In the lab, unstrained MoP (P-6m2) shows a volume of 14.35 Å³/atom (diffraction). According to rVV10, hexagonal MoP (+2.4% uniaxial strain along [1-100]) has a volume of 15 Å³/atom.
At the SOGGA level, Al4PAs2Sb (space group R3m) (+3% uniaxial strain along [0001], other dimensions held) shows a theoretical smallest direct gap of 0.433 eV.
At the TPSS level, orthorhombic barium strontium calcium germanide BaSrCa2Ge2 (space group #31) shows a theoretical smallest direct gap of 0.330 eV.
According to GAM, Ni2AuSn (space group Fm-3m) has a bulk modulus of 130 GPa.
According to HSE06+D3(BJ), rhombohedral CTa2Te2 (space group #166) has a bulk modulus of 87 GPa.
According to r2SCAN+D3(BJ)-ATM, tetragonal copper indium gallium selenide Cu2InGaSe4 (space group #82) (+2% uniaxial strain along [110]) has an energy relative to the unstrained cell of 2.080 meV/atom and a uniaxial stress, positive in tension of 1.451 GPa.
At the SevenNet-l3i5 (machine-learned potential) level, La2Pt4ZnAg3 (space group C222) (+1% biaxial strain in the (100) plane) shows an energy relative to the unstrained cell of 1.957 meV/atom and a mean in-plane stress, positive in tension of 1.499 GPa.
At the r2SCAN level, monoclinic manganese zinc chloride MnZnCl2 (space group #12) (on the lattice of MnHgCl2) shows a magnetic moment of 0.0 μB/atom.
At the r2SCAN level, trigonal Pb3Se5TeZn3 (space group #156) shows an electron effective mass of 0.77 m_e.
According to SCAN+rVV10, tetragonal tantalum sulfide TaS (space group #109) has a density of states within about 0.2 eV of the Fermi level of 0.444 states/eV per atom and a mean Fermi velocity of 5.571 10⁵ m/s.
At the PET-OMAD-S (machine-learned potential) level, monoclinic Au2SbSe (space group #8) shows a volume of 21 Å³/atom.
At the PBEsol level, tetragonal magnesium carbide MgC2 (space group #136) (+0.5% biaxial strain in the (001) plane) shows an energy relative to the unstrained cell of 0.430 meV/atom and a mean in-plane stress, positive in tension of 1.139 GPa.
According to PBEsol, NiMoF6 (space group R-3) has an elastic constant C44 of 43.28 GPa, a largest spin moment on one atom of 1.514 μB, a Poisson's ratio (Hill average) of 0.170, a longitudinal speed of sound in a polycrystal of 3.937 km/s, a transverse speed of sound in a polycrystal of 2.482 km/s and an elastic Debye temperature of 348.6 K.
According to optB86b-vdW, Pd3In (space group Pm-3m) has a density of states within about 0.2 eV of the Fermi level of 0.827 states/eV per atom and a mean Fermi velocity of 3.457 10⁵ m/s.
According to r2SCAN, cubic MoSTe (space group #216) has a lowest optical phonon at the zone centre (negative if imaginary) of 76.83 cm⁻¹.
At the LAK level, trigonal Ca2HN (space group #164) shows a theoretical band gap of 2.0 eV.